Calculated properties

Crystal & Symmetry & System & experiment & Theory & Remark & Result \\
\hline
defect chalcopyrite mercury gallium selenide & - & - & - & OFR2 & - & volume 25.4 A^3/atom \\
Cu2MnIn & Fm-3m & - & saturation moment per atom = 0.988 μB (Heusler, 0 K) & DFT (r2SCAN) & - & net magnetization 1.01 Bohr magnetons per atom \\
hexagonal Na3Sb & P63/mmc & on the r2SCAN+rVV10 structure & band gap = 1.1 eV (hexagonal, n-type photocathode) & LC-ωPBE & - & computed band gap Eg 4.94 eV \\
AlO(OH) & Pmn21 & - & a = 2.83 Å (single crystal, 295 K, single-crystal X-ray diffraction, on the paper's own axes) & DFT (LDA) & - & lattice parameter a 2.812 Å; cell parameter along the b axis 4.144 Å; c-axis length 4.655 Å \\
K3Nb2AsSe11 & Cc & - & - & vdW-DF3-opt2 & - & E_f -0.73 eV/atom \\
Pb4V2O21Se6 & Fdd2 & - & volume = 15.07 Å³/atom (296 K, diffraction) & revPBE+D3 & D3 may have made this false & volume 15.8 A^3/atom \\
chalcopyrite LiGaTe2 & I-42d & - & band gap = 2.41 eV & r²SCAN+rVV10 & - & computed smallest direct band-gap energy Eg,dir 2.23 eV \\
beta-silver molybdate & - & - & - & DFT (PBE) & - & clamped-ion dielectric permittivity ε(∞) 5.06 \\
baghdadite (ZrCa3Si2O9) & - & geometry optimized at the r²SCAN-D4 level & - & DFT (r2SCAN) & - & clamped-ion dielectric permittivity ε(∞) 3.13 \\
NbCuK2S4 & Fddd & - & volume = 26.50 Å³/atom (diffraction) & DFT (LDA) & - & volume 23.8 A^3/atom \\
Sn3MgCs2Se8 & P2_12_12_1 & - & - & optB86b-vdW & - & E_f -0.76 eV/atom \\
α-MoO3 & Pnma & - & volume = 12.68 Å³/atom (diffraction) & r²SCANh & - & volume 13.0 A^3/atom \\
Be2SiO4 & R-3 & - & shear modulus = 98.9 GPa (phenacite, single crystal, 298 K, isotropic average), C11 = 341.9 GPa (phenacite, single crystal, 298 K), C12 = 148 GPa, C13 = 136 GPa & vdW-DF-cx & - & modulus of elasticity in shear (isotropic) 93.8 GPa; isotropic modulus of elasticity E 239 GPa; ν (polycrystalline) 0.272; c11 304 GPa; c12 130 GPa; c13 82.9 GPa \\
Zn2EuP2 & P-3m1 & - & - & AM05 & - & E_f -0.74 eV/atom \\
V2CuS4 & Fd-3m & - & - & PBE+D3 & - & E_f -0.81 eV/atom \\
NiWO4 & P2/c & - & highest zone-centre phonon = 890 cm⁻¹ (wolframite, monoclinic P2/c, powder, Raman spectroscopy) & revPBE+D3 & D3 may have made this false; without LO-TO splitting & highest Γ-point phonon frequency 829 cm-1 \\
GaTi2N MAX phase & - & - & a = 3 Å (hexagonal) & OFR2 & - & lattice parameter a 2.986 Å; c-axis length 13.192 Å \\
γ-germanium nitride & Fd-3m & - & shear modulus = 141 GPa (γ, spinel, nanoindentation) & revTPSS & - & modulus of elasticity in shear (isotropic) 162 GPa; isotropic modulus of elasticity E 395 GPa; ν (polycrystalline) 0.219; c11 374 GPa; c12 164 GPa; c13 164 GPa \\
strontium nitrate & Pa-3 & - & - & PBE0 & - & computed smallest direct band-gap energy Eg,dir 6.77 eV \\
half-Heusler TiNiSn & F-43m & - & - & DFT (r2SCAN) & - & vL 5.73 km s⁻¹; transverse sound velocity vt 3.24 km s⁻¹ \\
NbS2Cl2 & C2/m & structure from r2SCAN with the rVV10 vdW correction & band gap = 1.89 eV (single crystal, 298 K, indirect, optical absorption) & G0W0 from PBE & - & computed band gap Eg 2.62 eV \\
Al3Pt2 & P-3m1 & - & a = 4.207, c = 5.173 Å (Ni2Al3 type, powder XRD with LaB6 standard) & optB88-vdW & - & lattice parameter a 4.227 Å; c-axis length 5.259 Å \\
delafossite copper indium oxide & R-3m & - & - & BLYP & - & E_f -1.20 eV/atom \\
C15 Rh2Lu & - & - & a = 7.412 Å (C15 Cu2Mg type) & DFT (r2SCAN) & - & lattice parameter a 7.415 Å \\
potassium lutetium tungstate & C2/c & - & - & PBE+D3 & without LO-TO splitting & highest Γ-point phonon frequency 913 cm-1 \\
CdSb-type zinc monoantimonide & - & - & longitudinal speed of sound = 3.912 km/s (300 K, Hill average of the ultrasonic elastic constants of Balazyuk et al.), transverse speed of sound = 2.25 km/s (at room temperature, from ultrasonic elastic constants), Debye temperature = 225 K (orthorhombic, 80 K) & RPBE & - & vL 3.58 km s⁻¹; transverse sound velocity vt 2.10 km s⁻¹; Debye temp. 232 K \\
orthorhombic lanthanum ferrite & Pnma & - & formation enthalpy = -1351 kJ/mol (compiled experimental thermochemistry) & optB88-vdW & - & E_f -2.68 eV/atom \\
C40 niobium disilicide & - & - & - & DFT (PBEsol) & - & net magnetization 0.00 Bohr magnetons per atom \\
rock-salt potassium fluoride & - & - & refractive index = 1.36 (rocksalt, single crystal) & DFT (PBE) & of the electrons alone, at long wavelengths & n 1.40; linear birefringence 0.000 \\
In3Pd2 & P-3m1 & - & - & LAK & - & volume 21.5 A^3/atom \\
rock-salt praseodymium arsenide & - & - & a = 6.009 Å (NaCl type) & revTPSS & - & lattice parameter a 6.043 Å \\
alpha-tin selenide & Pnma & - & shear modulus = 16 GPa (α), Young's modulus = 39 GPa (α), Poisson's ratio = 0.37 (ultrasonic pulse echo) & DFT (PBEsol) & - & modulus of elasticity in shear (isotropic) 22.4 GPa; isotropic modulus of elasticity E 55.9 GPa; ν (polycrystalline) 0.246; c11 72.4 GPa; c12 14.8 GPa; c13 18.4 GPa \\